{"formula": "Hf2TiS6", "sg": "C2/m", "case": "sheet, 2-layer", "xc": "HSE", "calculated bandgap [eV]": 1.40}
{"formula": "trigonal yttrium oxyfluoride", "xc": "GGA-PBEsol", "calculated bandgap [eV]": 4.94, "observed": "band gap 7.2 eV (powder)"}
{"formula": "beta-lithium antimonide(110) surface", "case": "18.5 Å thin film", "xc": "HSEsol", "calculated bandgap [eV]": 1.48, "observed": "bulk Li3Sb (β, Fm-3m): band gap 1.25 eV"}
{"formula": "hafnia", "case": "(100) film, ≈9 Å thick, Hf → Ti substitution at the outermost Hf sites", "xc": "GGA-PBEsol", "calculated bandgap [eV]": 1.54}
{"formula": "Ta2O5", "sg": "Pbam", "xc": "GGA-PBE", "calculated bandgap [eV]": 3.03, "observed": "Ta2O5 (phase not stated): band gap 4.0 eV (approximate)"}
{"formula": "Pt9Ga2Sn", "sg": "P-3m1", "xc": "GGA-PBE", "calculated bandgap [eV]": 0.00}
{"formula": "magnesium sulphide", "case": "(001) film, ≈10 Å thick, Mg → Ca substitution at the outermost Mg sites", "xc": "PBE+D3(BJ)", "calculated bandgap [eV]": 2.79}
{"formula": "Co2Pd", "sg": "P-3m1", "xc": "LDA", "calculated bandgap [eV]": 0.00}